formula; space group; case; theory; remark; computed bandgap energy [eV]; experimental value
GdIn2; P6/mmm; -; r2SCAN+SOC; -; 0.00; -
orthorhombic Cs3AuGe4; No. 59; -0.5% strain applied along the [010] axis; HSE06@PBE; -; 1.31; -
orthorhombic VNi2Si3; No. 72; -; r2SCAN meta-GGA; -; 0.00; -
GaAlPAs; Pmm2; -; DFT (PBEsol); -; 1.12; -
orthorhombic Lu2SSe2; No. 71; uniaxially strained by +2% along [001], zero transverse strain; HSE06 hybrid DFT; -; 1.83; -
orthorhombic Ca3SiO; No. 74; +1% strain applied along the [100] axis; GW (G₀W₀@r2SCAN); -; 0.93; unstrained Ca3SiO (Imma): band gap = 0.87 eV (powder, diffuse reflectance)
rhombohedral In4Te2SeS; No. 160; +2.25% (0001) biaxial strain, out-of-plane dimension fixed; DFT-LDA; -; 0.00; -
tetragonal manganese dihydride; No. 139; at p = 5 GPa; HSE06 hybrid DFT; not the ground state; 0.00; -
rock-salt scandium mononitride; No. 225; (110) biaxial strain, ε = +0.75%; r2SCAN meta-GGA; -; 0.31; unstrained ScN (Fm-3m): band gap = 0.9 eV
In5NAs2Sb2; R3m; -; r2SCAN+SOC; -; 0.00; -
orthorhombic Au2CdSiSe4; No. 31; -; HSE06 hybrid DFT; -; 1.75; -
rhombohedral MgCdC2O6; No. 148; keeping the MgFeC2O6 lattice; DFT (PBEsol); -; 4.13; -